crystal, symmetry, system, method, remark, result, lab value
ordered Ti0.5Zr0.5SeTe, -, two-dimensional crystal, PBE, -, mean NN distance 2.671 Å; vertical distance between the top and bottom atoms 3.371 Å; cell parameter a 3.775 Å; cell parameter along the b axis 6.544 Å; mean Ti-site bond distance (CN = 6) 2.700 Å, -
TmAu, Pm-3m, cell parameters taken from TmHg, PBE, -, mean NN distance 3.247 Å; mean Au-site bond distance (CN = 8) 3.247 Å, -
CuGaO2, P3m1, on the lattice of CuAlO2, PBEsol, -, mean NN distance 1.864 Å; mean Ga-site bond distance (CN = 4) 1.876 Å, -
monoclinic WO3, P2_1/c, "+5.4% shear, axes [100] and [010]", PBE, -, mean NN distance 1.811 Å; shortest W nearest-neighbour distance 1.787 Å; distance from W to its farthest first-shell neighbor 2.159 Å, -
CoNiSi2As2, R3m, "+1.2% shear, axes [1-100] and [11-20]", PBE, -, mean NN distance 2.386 Å; shortest Si nearest-neighbour distance 2.337 Å; distance from Si to its farthest first-shell neighbor 2.917 Å, -
Ta3Ge, Pm-3n, cell parameters taken from Ta3Sn, PBEsol, -, mean NN distance 2.708 Å; mean Ge-site bond distance (CN = 12) 2.941 Å, -
InGa3Al2N6, P-4m2, "(110) biaxial strain, ε_∥ = -2.25%, ε_⊥ = 0", PBE, -, mean NN distance 1.931 Å; shortest In nearest-neighbour distance 2.114 Å; distance from In to its farthest first-shell neighbor 2.114 Å, -
ordered In0.5Ga0.5S0.5Se0.5, -, "two-dimensional crystal, uniaxial strain of +2% parallel to the shortest primitive vector", PBE, -, mean NN distance 2.528 Å; vertical distance between the top and bottom atoms 5.017 Å; shortest Ga nearest-neighbour distance 2.430 Å; distance from Ga to its farthest first-shell neighbor 2.645 Å; resulting in-plane strain in the transverse direction -0.523 %, -
Ba2GeTe3, P-3m1, cell parameters taken from Pb2GeTe3, PBEsol, -, mean NN distance 3.115 Å; mean Ba-site bond distance (CN = 6) 3.251 Å, -
NiPdRh4S8, F-43m, "+2.4% biaxial strain in the (001) plane, other dimensions held", PBE, -, mean NN distance 2.351 Å; shortest Rh nearest-neighbour distance 2.388 Å; distance from Rh to its farthest first-shell neighbor 2.431 Å, -
polar orthorhombic HfO2, Pca2_1, "(001) biaxial strain, ε_∥ = +2%, ε_⊥ = 0", PBEsol, -, mean NN distance 2.070 Å; shortest Hf nearest-neighbour distance 2.046 Å; distance from Hf to its farthest first-shell neighbor 2.309 Å, -
InAsO4, P3_121, "(0001) biaxial strain, ε_∥ = +2.4%, ε_⊥ = 0", PBEsol, -, mean NN distance 1.774 Å; shortest O nearest-neighbour distance 1.720 Å; distance from O to its farthest first-shell neighbor 1.720 Å, -
BiScAl2O6, P21/c, on the lattice of LuScAl2O6, PBEsol, -, mean NN distance 1.826 Å; mean Bi-site bond distance (CN = 6) 2.353 Å, -
GeBi2Te4, -, "two-dimensional crystal, ε = +2% along the shortest lattice translation, zero transverse strain", r2SCAN, -, mean NN distance 3.021 Å; vertical distance between the top and bottom atoms 11.23 Å; shortest Ge nearest-neighbour distance 2.834 Å; distance from Ge to its farthest first-shell neighbor 2.863 Å, -
In2AlAsSb2, P3m1, cell parameters taken from Ga2AlAsSb2, PBEsol, -, mean NN distance 2.561 Å; mean In-site bond distance (CN = 4) 2.642 Å, -
Ge3SSeTe, Cm, "uniaxial strain ∥ [001]: +2.4%, transverse dimensions constant", PBE, -, mean NN distance 2.620 Å; shortest S nearest-neighbour distance 2.498 Å; distance from S to its farthest first-shell neighbor 2.558 Å, -
MnFeCoSn, F-43m, -, PBEsol, -, mean NN distance 2.549 Å; cell parameter a 5.888 Å; mean Sn-site bond distance (CN = 8) 2.549 Å, a = 5.999 Å (powder XRD)
CrHfCN, Pm, on the lattice of CrTiCN, PBEsol, -, mean NN distance 2.029 Å; mean Hf-site bond distance (CN = 6) 2.147 Å, -
Ga2Ge2O7, Fd-3m, cell parameters taken from In2Ge2O7, PBE, -, mean NN distance 1.989 Å; mean Ga-site bond distance (CN = 2) 2.139 Å, -
V3B2, P4/mbm, +1.5% shear strain between [001] and [100], r2SCAN, -, mean NN distance 2.077 Å; shortest B nearest-neighbour distance 1.787 Å; distance from B to its farthest first-shell neighbor 1.787 Å, -
ScCu2InO4, P-3m1, "(0001) biaxial strain, ε_∥ = +3%, ε_⊥ = 0", r2SCAN, -, mean NN distance 1.934 Å; shortest Cu nearest-neighbour distance 1.840 Å; distance from Cu to its farthest first-shell neighbor 1.858 Å, -
PtO, P4_2/mmc, -, r2SCAN, doubtful: two programs disagree under PBEsol, mean NN distance 2.049 Å; unit cell dimension c 5.292 Å, "a = 3.04, c = 5.34 Å (tetragonal)"
2H-BaMnO3, P6_3/mmc, "(0001) biaxial strain, ε_∥ = +1.5%, ε_⊥ = 0", PBEsol, -, mean NN distance 2.105 Å; shortest Mn nearest-neighbour distance 1.911 Å; distance from Mn to its farthest first-shell neighbor 1.911 Å, -
W2MoSi6, C222, "+3% biaxial strain in the (001) plane, other dimensions held", PBE, -, mean NN distance 2.593 Å; shortest W nearest-neighbour distance 2.609 Å; distance from W to its farthest first-shell neighbor 2.764 Å, -